With PBEsol, we obtain for Sc$_2$LuLa$_3$O$_9$ [#156] (biaxially strained by -1% in the (0001) plane) a volume of 13.6 Å³ per atom. Calculations on VMnCsCl$_6$ [#149] with MACE-MPA-0 (machine-learned potential) yield a volume of 32.5 Å³ per atom. Calculations on MoP2 [Cmc21] with r²SCAN+rVV10 yield a volume of 14.7 Å³ per atom. With PBEsol, we obtain for Zr2Mn6B [Fm-3m] a volume of 12.8 Å³ per atom. Calculations on In2BiSbO8 [Immm] with MS1 yield a volume of 13.1 Å³ per atom. Calculations on C$_7$H$_5$N (phenyl cyanide) [#7] with r²SCAN+D3(BJ)-ATM yield a volume of 10.3 Å³ per atom. In the lab, C7H5N (Pc) shows a volume of 10.72 Å³/atom (135 K, diffraction). With HISS, we obtain for CoTi$_7$ [#229] a volume of 16.0 Å³ per atom. With rVV10, we obtain for C$_7$H$_6$N$_2$ [#4] (at p = 1.5 GPa) a volume of 8.6 Å³ per atom. Measurements on C7H6N2 (P21) at ambient pressure find a volume of 9.55 Å³/atom (110 K, diffraction). Calculations on ZrAl$_2$PbO$_6$ [#38] with HSE06 yield a volume of 11.2 Å³ per atom. With SOGGA11, we obtain for Ti$_3$SbO$_2$ [#164] a volume of 13.2 Å³ per atom. With PET-OMat-S (machine-learned potential), we obtain for Pb$_4$Cs$_4$I$_3$Cl$_9$ [#6] (biaxially strained by +3% in the (100) plane) a volume of 40.3 Å³ per atom. With r²SCAN, we obtain for ZnAg$_2$AsSeS$_3$ [#9] a volume of 23.1 Å³ per atom.